Calculated properties

Compound  Space group  Case  Theory  Result  lab value
SrRhO6I  No. 149  -  CAM-B3LYP  calculated smallest direct gap 7.183 eV  -
Br (elemental bromine)  No. 64  under 4 GPa pressure  r2SCANh  calculated smallest direct gap 2.622 eV  -
GeO2  P21  -  DD-RSH-CAM  calculated smallest direct gap 8.177 eV  GeO2 (rutile, P42/mnm): band gap 4.68 eV (10 K, optical absorption)
Ba2AgSbO6  I4/m  -1.2% uniaxial strain along [001]  BLYP+D3(BJ)  calculated smallest direct gap 0.932 eV  -
HfZr2S5Te  P1  +1% biaxial strain in the (001) plane  optPBE-vdW  calculated smallest direct gap 1.190 eV  -
Si3As4  No. 215  ε = -4.5% along [111], all other strain components zero  PBE0  calculated smallest direct gap 1.335 eV  -
dry ice (carbon dioxide)  -  under 3 GPa pressure  GW (G₀W₀@PBE)  calculated smallest direct gap 10.63 eV  -
CsKIn2F6  No. 146  -  PBEsol+D3(BJ)  calculated smallest direct gap 3.289 eV  -
C7H5Br2NO2  No. 2  -1% axial strain in the [001] direction  DD-r2SCANH  calculated smallest direct gap 5.083 eV  -
Rb2PbBr4  No. 12  -  HSE  calculated smallest direct gap 3.874 eV  -
antiperovskite Ca3SnO  Pm-3m  +0.75% biaxial strain in the (110) plane  PBE0  calculated smallest direct gap 1.087 eV  -
36H-carborundum  -  +6.75% shear deformation between [0001] and [11-20]  GFN1-xTB (tight binding)  calculated smallest direct gap 2.722 eV  unstrained SiC (cubic, F-43m): smallest direct gap 6.0 eV (300 K)
CsZnP  P-6m2  -  HSE  calculated smallest direct gap 1.510 eV; shear modulus (Hill average) 24.18 GPa; Young's modulus (Hill average) 59.25 GPa; elastic constant C11 96.06 GPa; elastic constant C12 27.35 GPa; elastic constant C13 7.70 GPa  -
cinnabar (mercury(II) sulfide)  No. 154  under 1.5 GPa pressure  TPSS  calculated smallest direct gap 1.436 eV  HgS (P3221) at ambient pressure: band gap 2.0 eV
AsNO  No. 9  -  HSE  calculated smallest direct gap 4.843 eV; shear modulus (Hill average) 30.77 GPa; Young's modulus (Hill average) 74.90 GPa; Poisson's ratio (Hill average) 0.217; longitudinal speed of sound in a polycrystal 4.723 km/s; transverse speed of sound in a polycrystal 2.840 km/s  -
Ga2PAs  No. 156  -  LDA  calculated smallest direct gap 0.675 eV  GaP0.5As0.5 (alloy, F-43m): smallest direct gap 2.04 eV (polycrystal, 1e+17 carriers per cm³, 300 K, electroreflectance)
Cd2Hg2SeTe3  No. 38  -  r2SCANh  calculated smallest direct gap 0.486 eV  -
C9H5F3MoO3  P1  at 4 GPa  optB86b-vdW  calculated smallest direct gap 3.055 eV  -
2H-SiGe  -  -  GW (G₀W₀@PBE)  calculated smallest direct gap 0.905 eV  -
Cd4ZnSTeSe3  C2  +2.4% uniaxial strain along [010], other dimensions held  M11  calculated smallest direct gap 6.448 eV  -
MoF6 (molybdenum(VI) fluoride)  No. 162  under 2 GPa pressure  LDA  calculated smallest direct gap 4.205 eV  -
In2GaAlN4  No. 38  -0.5% axial strain in the [100] direction  B3PW91  calculated smallest direct gap 2.183 eV; median energy of the optical transitions 8.137 eV  -
CH4N2Se  No. 62  -  OFR2  calculated smallest direct gap 3.219 eV  -
Ca2SnO4  Pbam  -  PBEsol+D3(BJ)  calculated smallest direct gap 2.849 eV  band gap 5.05 eV